Crystal & Space group & System & Theory & Remark & Result & expt. \\
\hline
corundum-type Ga2O3 & - & +0.8% (0001) biaxial strain & MACE-MPA-0 (machine-learned potential) & - & energy relative to the unstrained cell 1.629 meV/atom; mean in-plane stress, positive in tension 3.242 GPa & - \\
Pb3Si4C3Ge4 & R3m, rhombohedral & - & r²SCAN+rVV10 & - & volume 19.1 Å³/atom & - \\
rutile TiO2 & - & - & HSE06 & - & calculated smallest direct gap 3.375 eV & smallest direct gap = 3.2 eV (rutile) \\
rock-salt PbTe & Fm-3m & - & PBE0@PBE & - & calculated smallest direct gap 1.514 eV & smallest direct gap = 0.32 eV (rocksalt, 300 K, direct) \\
MnCrSe2 & P-3m1, trigonal & at a pressure of 5 GPa & PBE & not the ground state & volume 17.2 Å³/atom & - \\
NbZr7N8 & C2/m, monoclinic & lattice fixed to that of Ti7NbN8 & PBEsol & - & mean distance to the nearest neighbour 2.106 Å; mean distance from the Zr site to its 6 nearest neighbours 2.116 Å & - \\
Y2GeSiO7 & Cm & -0.5% uniaxial strain along [001] & PBE & - & volume 13.9 Å³/atom & - \\
Sn2CoAu & P3m1, trigonal & - & r2SCAN & - & volume 19.4 Å³/atom & - \\
Fe4NdP4 & I4/m, tetragonal & - & PBE & - & formation energy -0.65 eV/atom & - \\
WC-type MoP & - & -1.5% (0001) biaxial strain & LDA & without LO-TO splitting & highest zone-center phonon frequency 434 cm-1 & unstrained MoP (P-6m2): highest zone-centre phonon = 409 cm⁻¹ (single crystal, Raman at room temperature) \\
ordered CdGeS1.5Te0.5 & Pmmm, orthorhombic & - & SevenNet-l3i5 (machine-learned potential) & - & volume 22.4 Å³/atom & - \\
MnSiN2 & Pna21, orthorhombic & -1% (010) biaxial strain & r2SCAN & - & net magnetic moment 0.00 μB/atom & - \\
RuAgCuIn & Pmmm & - & SevenNet-0 (machine-learned potential) & - & volume 16.3 Å³/atom & - \\
2H-WSe2 & - & - & GW (G0W0 from PBE) & doubtful & calculated smallest direct gap 2.241 eV & smallest direct gap = 1.69 eV (0 K, reflectance of the A exciton) \\
2H-GaP & - & - & PBE & - & elastic constant C13 30.16 GPa; elastic constant C33 174.2 GPa; elastic constant C44 41.64 GPa; Poisson's ratio (Hill average) 0.229; Vickers hardness (empirical estimate) 7.637 GPa; longitudinal speed of sound in a polycrystal 5.995 km/s & GaP (F-43m): Knoop hardness = 9.32 GPa (25 g load, orientation-dependent), longitudinal speed of sound = 6.33 km/s; GaP (zincblende, F-43m): Poisson's ratio = 0.307 \\
BSb & - & nanosheet, biaxial in-plane strain ε = +2.4% & r2SCAN & - & electron affinity 4.26 eV & - \\
NbP & Fm-3m, cubic & - & PBEsol & - & formation energy -0.69 eV/atom & - \\
HfV2O6 & C222 & no spin & LDA & doubtful: it includes the strain energy of another functional's geometry & energy relative to the ferromagnetic start 23.47 meV per V atom & - \\
luzonite-type Ga0.75Al0.25As & - & - & WC & - & calculated band gap 0.74 eV & Ga0.75Al0.25As (alloy, F-43m): band gap = 1.81 eV (film, 300 K, direct, reflectivity) \\
R8 Ge & R-3, rhombohedral & (0001) plane strained biaxially by +2.4%, remaining dimensions unchanged & PBE & doubtful: the average over energy may be far from the value at the Fermi level itself, and can even change the other way & density of states within about 0.2 eV of the Fermi level 0.150 states/eV per atom & - \\
zinc blende Si0.5Ge0.5 & F-43m, cubic & uniaxial [111] strain of -2% & Tersoff (force field) & - & lowest optical phonon at the zone centre (negative if imaginary) 449.6 cm⁻¹ & - \\
In2O3 & R3m, rhombohedral & - & PBEsol & - & lowest optical phonon at the zone centre (negative if imaginary) 90.59 cm⁻¹ & - \\
CsNaTe & P4/nmm, tetragonal & - & r2SCAN & - & lowest optical phonon at the zone centre (negative if imaginary) -74.94 cm⁻¹ & - \\
Li2H6SeSO10 & P1, triclinic & - & MACE-MPA-0 (machine-learned potential) & - & bulk modulus 20 GPa & - \\
Ga2Hg2Mn & Fmmm, orthorhombic & -1.2% (001) biaxial strain & PBEsol & not the ground state & longest distance from Hg to its first shell of neighbours 2.915 Å; strain normal to the (001) plane 0.748 % & - \\
Al3As2Sb & P3m1, trigonal & +0.5% (10-10) biaxial strain & PBEsol & without LO-TO splitting & highest zone-center phonon frequency 364 cm-1 & - \\
MgLiH2 & P4/mmm, tetragonal & at a pressure of 10 GPa & PET-MAD-S 1.6 (machine-learned potential) & - & volume 9.8 Å³/atom & - \\
ordered W0.5Mo0.5O2 & - & nanosheet & LAK & - & calculated smallest direct gap 2.075 eV & - \\
Ni7Fe3Pr & R-3c, rhombohedral & - & PBE & - & volume 13.7 Å³/atom & - \\
Pt2SSe3 & P-1 & - & PBE+D3(BJ) & - & density 9.512 g/cm³; mean distance to the nearest neighbour 2.464 Å; lattice constant a 6.061 Å; lattice constant b 6.081 Å; lattice constant c 7.442 Å & - \\
SnC7 & Cm & - & rSCAN & - & density of states within about 0.2 eV of the Fermi level 0.202 states/eV per atom & - \\
AuCuBr2 & P3m1 & - & PBE & - & volume 26.8 Å³/atom & - \\